Computed values

[DFT (PBEsol)] monoclinic ordered Si0.5Ge0.5 (space group Pm), uniaxially strained by -2% along [001] (remark: without LO-TO splitting): highest Γ-point phonon frequency = 479 cm-1 [experiment: Si0.5Ge0.5 (diamond-type random alloy, Fd-3m): highest zone-centre phonon 490 cm⁻¹ (film, 300 K, Raman scattering)]
[rVV10] orthorhombic ordered SnS0.5Se0.5 (space group Pmn21), P = 6 GPa (remark: without LO-TO splitting): highest Γ-point phonon frequency = 252 cm-1
[DFT (PBEsol)] Sn3Si7 (space group R3m), -2.4% biaxial strain in the (0001) plane, other dimensions held (remark: without LO-TO splitting): highest Γ-point phonon frequency = 485 cm-1
[MACE-MPA-0 (machine-learned potential)] trigonal ordered Mg0.5Hg0.5O (space group P3m1) (remark: without LO-TO splitting): highest Γ-point phonon frequency = 569 cm-1
[DFT (PBEsol)] cubic Mn-Pd-Ag-In compound MnPdAgIn (space group F-43m) (remark: without LO-TO splitting): highest Γ-point phonon frequency = 178 cm-1
[PET-OMat-S+D3(BJ) (machine-learned potential)] hexagonal InTaC2 (indium tantalum carbide) (space group P63mc) (remark: without LO-TO splitting): highest Γ-point phonon frequency = 831 cm-1
[r2SCAN+D3(BJ)-ATM] KNbO3 (space group P4mm), -2.25% uniaxial strain along [110] (remark: without LO-TO splitting): highest Γ-point phonon frequency = 633 cm-1 [experiment: unstrained KNbO3 (orthorhombic perovskite, Amm2): highest zone-centre phonon 600 cm⁻¹ (ceramic, 300 K, Raman)]
[r2SCAN meta-GGA] TaTe2 (tantalum telluride), 2D form (remark: without LO-TO splitting): highest Γ-point phonon frequency = 208 cm-1
[r2SCAN meta-GGA] rutile SnO2, -1% equibiaxial strain in (110) (remark: without LO-TO splitting): highest Γ-point phonon frequency = 785 cm-1 [experiment: unstrained SnO2 (rutile, P42/mnm): highest zone-centre phonon 782 cm⁻¹ (single crystal, B2g)]
[MACE-MPA-0 (machine-learned potential)] orthorhombic Tl2Ga2SeTe3 (space group Fmm2) (remark: without LO-TO splitting): highest Γ-point phonon frequency = 222 cm-1
[rev-vdW-DF2] 1T-PtTe2, +2% equibiaxial strain in (10-10) (remark: without LO-TO splitting): highest Γ-point phonon frequency = 165 cm-1
[DFT (PBEsol)] cubic SrTiO3 (strontium titanium oxide) (space group Pm-3m), P = 20 GPa (remark: without LO-TO splitting): highest Γ-point phonon frequency = 650 cm-1 [experiment: SrTiO3 (cubic perovskite, Pm-3m) at ambient pressure: highest zone-centre phonon 544 cm⁻¹ (single crystal, 300 K, infrared ellipsometry)]
[DFT-LDA] Sn2GeSi (space group P-4m2), at 3 GPa (remark: without LO-TO splitting): highest Γ-point phonon frequency = 366 cm-1
[DFT-LDA] tetragonal ordered W0.5Mo0.5O3 (space group P4mm), P = 4.5 GPa (remark: without LO-TO splitting): highest Γ-point phonon frequency = 1071 cm-1
[DFT (PBE)] cubic Mg-Al compound MgAl2 (space group Fd-3m), +1.5% biaxial strain in (001), no Poisson relaxation (remark: without LO-TO splitting): highest Γ-point phonon frequency = 417 cm-1
[DFT (PBEsol)] SnSe2 (tin selenide), 2D form, under an in-plane biaxial strain of +3% (remark: without LO-TO splitting): highest Γ-point phonon frequency = 245 cm-1